Computed values

- film of Im-3m Fe(100) on F-43m BP(100): r2SCAN+rVV10 shortest distance across 2.05 Å
- ZnIn2Te3S (space group P1): r2SCAN+rVV10 rms displacement at 298 K (Zn, a) 0.128 Å, rms displacement at 298 K (Zn, b) 0.130 Å, rms displacement at 298 K (Zn, c) 0.127 Å, rms displacement at 298 K (In, a) 0.126 Å, rms displacement at 298 K (In, b) 0.124 Å, rms displacement at 298 K (In, c) 0.119 Å
- Y6Au2Se (space group P2_1/c, #14): r2SCAN field gradient Vzz (Au) 21.0 ×10²¹ V/m², field gradient's asymmetry (Au) 0.93, quadrupole coupling size (Au) 277 MHz, highest NQR line (Au) 157 MHz
- CaNi2(O2)(PO4)2 (space group Fddd): r2SCAN+U states at the Fermi level per eV per atom of its element (Ca 3d) 0.014, states at the Fermi level per eV per atom of its element (Ni 3d) 0.30, states at the Fermi level per eV per atom of its element (P 3p) 0.004, states at the Fermi level per eV per atom of its element (O 2p) 0.30
- Sc3RhAg (space group Cmcm, #63): r2SCAN electrons outside the atoms per formula unit 0.18
- honeycomb lithium iridate: MS2 spin moment of Ir 0.00 μB [expt.: ordered moment = 0.4 μB (for Ir, 5.9 K, neutron powder diffraction)]
- Ca3Al2N4 (space group C2/c, #15), V_{Al} center: r2SCAN with HSE06 band edges unpaired electrons (charge +1) 2
- HfFeIr (space group Imma), 193Ir Mössbauer spectrum: r2SCAN quadrupole splitting (Ir) -3.18 mm/s, field gradient Vzz (Ir) -20.6 ×10²¹ V/m², field gradient's asymmetry (Ir) 0.03
- scandium sesquiselenide (space group C2/m, #12): HSE06 with spin–orbit coupling undoped Seebeck coefficient (third, 600 K) 60 μV/K
- Ni8Pd (space group I4/mmm): r2SCAN with spin–orbit coupling magnetic anisotropy constant 0.15 MJ/m³, magnetic anisotropy energy 0.012 meV per magnetic atom, magnetic anisotropy field 0.53 T, magnetic hardness parameter 0.61, bound on the energy product 105 kJ/m³
- Y2Co12B7 (space group P-6, #174): r2SCAN with spin–orbit coupling magnetic anisotropy constant -0.48 MJ/m³, magnetic anisotropy energy -0.20 meV per magnetic atom
- Mg14NiMnO16 (space group Pmmm): r2SCAN slowest magnon speed 0.91 km/s
- RbCuC2 (space group P4/mmm): r2SCAN shifted to the HSE06 gap Abbe number 8.5
- zirconium(IV) pyrophosphate (space group Pnnm, #58), Hf_{Zr} center, in the growth environment that most promotes this defect: r2SCAN with HSE06 band edges (remark: The perfect crystal gains by a distortion that a defect or a carrier set off in another calculation, so it is probably unstable at 0 K, and these numbers are for the undistorted form) formation energy with Fermi level in mid gap 0.20 eV
- a-Al0.9Ga0.1O1.5 on an InGaP2 substrate: r2SCAN (remark: a learned potential made the glass; this method failed its lab check) insulator density 3.172 g/cm³, insulator's optical permittivity 2.747
- MnPd5Sn (space group P4/mmm, #123): r2SCAN with spin–orbit coupling magnetic anisotropy constant -0.063 MJ/m³, magnetic anisotropy energy -0.046 meV per magnetic atom
- Nb6MnSn (space group Pm-3, #200): r2SCAN Curie temperature 579 K, mean field temperature 681 K, Curie Weiss temperature 681 K, magnon bandwidth 160 meV
- Sr4AsS2 (space group Cmcm, #63): r2SCAN+rVV10 volume 30.7 Å³/atom
- Sr3Hg2 (space group P4/mbm, #127): r2SCAN field gradient Vzz (Hg) 8.01 ×10²¹ V/m², field gradient's asymmetry (Hg) 0.80, quadrupole coupling size (Hg) 75.0 MHz, highest NQR line (Hg) 41.3 MHz
- film of Lu3Ni on a-SiO2: r2SCAN (remark: a learned potential made the glass; the effective work function missed its lab check) unrelaxed work of separation 2.589 J/m²
- Y5AlSi2 (space group I4/mcm, #140): r2SCAN formation energy -0.63 eV/atom
- Bi2ZnTiO6 (space group Cm), electrons: HSE06 with spin–orbit coupling highest power factor over relaxation time (with a coefficient of at least 100 microvolt per K, 300 K) 2.7 ×10¹⁰ W/(m K² s)
- PtS-type platinous oxide: HSE06 with spin–orbit coupling undoped conductivity over relaxation time (600 K) 0.00075 ×10¹⁸ per Ω m s, undoped conductivity over relaxation time (900 K) 0.032 ×10¹⁸ per Ω m s
- FePt5Cu2 (space group I4/mmm, #139): r2SCAN with spin–orbit coupling orbital moments (spins along c, Fe) 0.064 μB, orbital moments (spins along c, Cu) -0.005 μB, orbital moments (spins along [110], Fe) 0.067 μB, orbital moments (spins along [110], Cu) -0.011 μB
- HfPtZn2 (space group Cmcm): r2SCAN field gradient Vzz (Pt) -25.2 ×10²¹ V/m², field gradient's asymmetry (Pt) 0.62
- LaAs2P3 (space group P21/m), electrons: HSE06 with spin–orbit coupling Seebeck coefficient at 900 K (doping 1e+18 per cm³) -6 μV/K
- RhAuZn4 (space group Immm, #71): r2SCAN daylight through a 10 nm film 31 %
- Bi(0001)/α-cristobalite-structured SiO2(111): r2SCAN+rVV10 (remark: this method failed a lab check: a work of adhesion's change between two substrates) work of separation 0.15 J/m², work of adhesion (at most twice the metal's surface energy) 0.15 J/m², contact angle 121 degrees
- orthorhombic perovskite lanthanum gallium oxide, Mg_{Ga} center, in the growth environment that most promotes this defect: r2SCAN with HSE06 band edges formation energy with Fermi level in mid gap -0.53 eV
- Hf3VZn8 (space group R3m): r2SCAN with spin–orbit coupling orbital moments (spins along c, V) -0.074 μB
- Ni2CoSb (space group P4/mmm, #123): r2SCAN with spin–orbit coupling magnetic anisotropy constant 0.53 MJ/m³, magnetic anisotropy energy 0.17 meV per magnetic atom, magnetic anisotropy field 2.9 T, magnetic hardness parameter 1.81, bound on the energy product 40 kJ/m³
- La2CuS4 (space group P21/c), holes: r2SCAN with spin–orbit coupling Seebeck coefficient at 300 K (doping 1e+21 per cm³) 40 μV/K